hexagonal WN₂ [No. 194], +2.4% uniaxial strain along [0001]; PET-OMat-S (machine-learned potential); volume 9.8 Å³ per atom [lab value: unstrained WN2 (R-3m): volume = 13.18 Å³/atom (diffraction)]
monoclinic ordered Si₀.₂₅Ge₀.₇₅O₂ [No. 12]; optB86b-vdW+U; mean electron effective mass 0.27 electron masses
α-MoSi₂ [No. 139]; DFT (PBE); density of states at the Fermi level 0.085 states/eV per atom
paraelectric LiTaO₃, at 16 GPa; HSE06@PBE; theoretical band gap 5.33 eV [lab value: LiTaO3 (R3c) at ambient pressure: band gap = 4.8 eV]
MgScS2I [I-4m2]; DFT (PBEsol); bulk modulus 53 GPa
cubic Nb₆Co₁₆Si₇ [No. 225]; DFT (PBE); largest spin moment on one atom 0.000 μB
monoclinic ordered Mg₀.₅Zn₀.₅Se [No. 8], +1.6% biaxial strain in the (100) plane; PET-MAD-S 1.6 (machine-learned potential); energy relative to the unstrained cell 3.579 meV/atom; mean in-plane stress, positive in tension 1.434 GPa
orthorhombic Sr₂CaWO₆ [No. 59]; DFT (PBEsol); volume 14.3 Å³ per atom [lab value: Sr2CaWO6 (P21/c): volume = 13.84 Å³/atom (293 K, diffraction)]
chalcopyrite MgSiAs2 [I-42d]; SevenNet-0 (machine-learned potential); elastic constant C44 23.45 GPa; Poisson's ratio (Hill average) 0.349; longitudinal speed of sound in a polycrystal 4.937 km/s; transverse speed of sound in a polycrystal 2.380 km/s; elastic Debye temperature 275.6 K
orthorhombic TiMo₂ [No. 69], +1% uniaxial strain along [010]; DFT (PBEsol); density of states within about 0.2 eV of the Fermi level 1.046 states/eV per atom; mean Fermi velocity 4.573 10⁵ m/s
MoS₂, atomically thin sheet; r2SCAN meta-GGA; ionization potential 6.11 eV
MgCd2ZnSe4 [P3m1]; SevenNet-0+D3(BJ) (machine-learned potential); bulk modulus 50 GPa
orthorhombic HfMoO₄ [No. 65]; DFT (PBEsol); theoretical band gap 0.00 eV
MgHg3S3Se [Pm], -1% biaxial strain in the (001) plane; DFT (PBE); volume 26.6 Å³ per atom
ScTiO3 [R-3c]; SevenNet-l3i5 (machine-learned potential); volume 11.1 Å³ per atom
monoclinic VCuBr₂F [No. 10], at 2.5 GPa; PET-OMat-S (machine-learned potential); volume 20.3 Å³ per atom